Simulation summary

cubic perovskite AlLaO₃; GW (G0W0@PBE); calculated Eg: 4.76 eV [measured: AlLaO3 (perovskite, R-3c): band gap = 5.6 eV]
Ca₃HfTiO₇ (calcium hafnium titanium oxide) [I4mm]; DFT-r2SCAN; directionally averaged hole effective mass (harmonic mean): 1.355 m_e
intermetallic Ni₇Al₂Sn₂ [P6̄m2]; DFT-PBEsol (remark: doubtful: it includes the strain energy of another functional's geometry); formation energy: -0.27 eV atom⁻¹
Ga₅InN₆ (gallium indium nitride) [P3m1], +1% biaxial strain in the (0001) plane; DFT-PBEsol; calculated Eg: 0.80 eV
GeN₄Si₂ [Pm], -1.5% biaxial strain in the (001) plane; GFN1-xTB (tight binding); calculated Eg: 3.74 eV
LiMgGa₂Ge₂ (lithium magnesium gallium germanide) [P3m1], +4.5% shear strain between [0001] and [1-100]; DFT-PBEsol; mean nearest-neighbor separation: 2.664 Å; smallest first-neighbour distance of lithium: 2.786 Å; longest Li–neighbour distance in the first coordination sphere: 3.306 Å
AlC₃V₄ MAX phase; LAK; D(E) averaged from about 0.4 eV below to about 0.4 eV above EF: 0.403 states/eV per atom
ordered Sc₀.₈In₀.₂N [R3̄m]; DFT-PBEsol; unit-cell parameter a: 3.198 Å; lattice parameter c: 38.85 Å; D_calc: 5.280 g/cm3; mean nearest-neighbor separation: 2.244 Å; smallest first-neighbour distance of indium: 2.302 Å; longest In–neighbour distance in the first coordination sphere: 2.302 Å
F₃Ga₂In₂Sb₃ [R3]; DFT-PBE (remark: doubtful: it includes the strain energy of another functional's geometry); formation energy: -0.91 eV atom⁻¹
ZnMnAs (zinc manganese arsenide) [P4/nmm]; BLYP; calculated Eg: 0.00 eV
fcc Co; DFT-PBE; unit-cell parameter a: 3.515 Å; D_calc: 9.012 g/cm3; mean nearest-neighbor separation: 2.486 Å [measured: a = 3.561 Å (cubic), density = 8.8 g/cm³ (fcc, 298 K)]
AsCs₂FeI [Ima2]; DFT (LDA); formation energy: -0.50 eV atom⁻¹
O₂Si [Cmcm], -0.5% biaxial strain in the (100) plane; DFT-r2SCAN; strain energy Es: 0.140 meV per atom; mean biaxial stress (tension positive): -0.330 GPa
ordered NiGe₀.₅Si₀.₅ [P2₁/m], +1.6% biaxial strain in the (100) plane; DFT-PBEsol; D(E) averaged from about 0.2 eV below to about 0.2 eV above EF: 0.311 states/eV per atom
NaI (sodium iodide) [Fm3̄m]; PW91; atomic volume: 34.7 Å^3/atom [measured: volume = 33.90 Å³/atom (diffraction)]
TiBr₃ (titanium bromide), 2D sheet, -0.75% uniaxial strain along a shortest lattice vector; DFT-r2SCAN; largest on-site spin moment: 0.868 μB
intermetallic Fe₁₃Sn₃ [Pm3̄m]; DFT-PBEsol; D(E) averaged from about 0.4 eV below to about 0.4 eV above EF: 0.887 states/eV per atom; spin polarisation near the Fermi level: -25.46 %; largest on-site spin moment: 2.625 μB
C₃Mo₂SiZr₂ [P6₃mc]; DFT-PBEsol; calculated Eg: 0.00 eV
GaYN₂ (gallium yttrium nitride) [Cm]; DFT-PBE; avg. NN distance at the Y site (4 neighbors): 2.277 Å
Sr₃Nb₂S₇ (strontium niobium sulfide) [C2/m]; DFT-PBEsol; smallest first-neighbour distance of sulfur: 2.380 Å; longest S–neighbour distance in the first coordination sphere: 2.463 Å
intermetallic TiAl [P4/nmm], -1.5% uniaxial strain along [100], other dimensions held; MEAM (force field) (remark: without LO-TO splitting); highest phonon wavenumber at q = 0 (without LO–TO splitting): 367 1/cm
intermetallic Fe₂Co₂PdNi₃ [Pmm2], +3% shear strain between [100] and [010]; DFT-PBEsol; mean nearest-neighbor separation: 2.457 Å; smallest first-neighbour distance of iron: 2.436 Å; longest Fe–neighbour distance in the first coordination sphere: 2.579 Å
chalcopyrite CuGaSe₂, +0.5% uniaxial strain along [110]; MACE-MPA-0 (machine-learned potential); atomic volume: 22.7 Å^3/atom [measured: unstrained CuGaSe2 (I-42d): volume = 21.76 Å³/atom (293 K, diffraction)]
TiVC₂ (titanium vanadium carbide) [R3̄m], -1% biaxial strain in the (11-20) plane; PET-OMAD-S (machine-learned potential); strain energy Es: 3.078 meV per atom; mean biaxial stress (tension positive): -5.425 GPa